Computed values

1. CoFePd2 (space group Fm-3m): PBEsol net magnetic moment 1.39 μB per atom
2. hcp La, -1.2% uniaxial strain parallel to [11-20]: BLYP volume 40.3 Å³ per atom [expt.: unstrained La (Fm-3m): volume = 37.30 Å³/atom (diffraction)]
3. MnTaP2 (space group P-3m1): PBE density 8.543 g/cm³, mean distance to the nearest neighbour 2.400 Å, lattice constant a 3.315 Å, lattice constant c 6.084 Å, mean distance from the Ta site to its 6 nearest neighbours 2.543 Å
4. CSi4 (space group Imma): PBE volume 15.9 Å³ per atom
5. B1 CZr, [001] axis strained by +4.5%, remaining dimensions unchanged: PBE (remark: without LO-TO splitting) highest zone-center phonon frequency 414 cm⁻¹ [expt.: unstrained CZr (Fm-3m): zone-centre TO phonon = 13 THz (zone-centre optical mode, TO and LO not distinguished)]
6. Nb2PdSi4Zr (space group Pm): PET-OMAD-S (machine-learned potential) lowest optical phonon at the zone centre (negative if imaginary) 98.03 cm⁻¹
7. Al2GaO6Sc (space group R3): MACE-MPA-0 (machine-learned potential) volume 9.7 Å³ per atom
8. m-HfO2, (001) in-plane biaxial strain of +3%: PBEsol mean electron effective mass 1.41 electron masses
9. AlCu (space group Pm-3m): EAM (force field) (remark: without LO-TO splitting) highest zone-center phonon frequency 240 cm⁻¹
10. C4Nb3Ti3 (space group P3m1): MACE-MPA-0 (machine-learned potential) (remark: without LO-TO splitting) highest zone-center phonon frequency 624 cm⁻¹
11. CdSe2Zn (space group P3m1), biaxially strained by +1% in the (0001) plane, cell otherwise fixed: WC computed smallest direct gap 0.747 eV [expt.: unstrained CdSe2Zn (alloy, F-43m): band gap = 2.1 eV (experimental value quoted from Adachi's 2009 compilation)]
12. BaSb2Te4, 2D sheet: r²SCAN mean electron effective mass 0.13 electron masses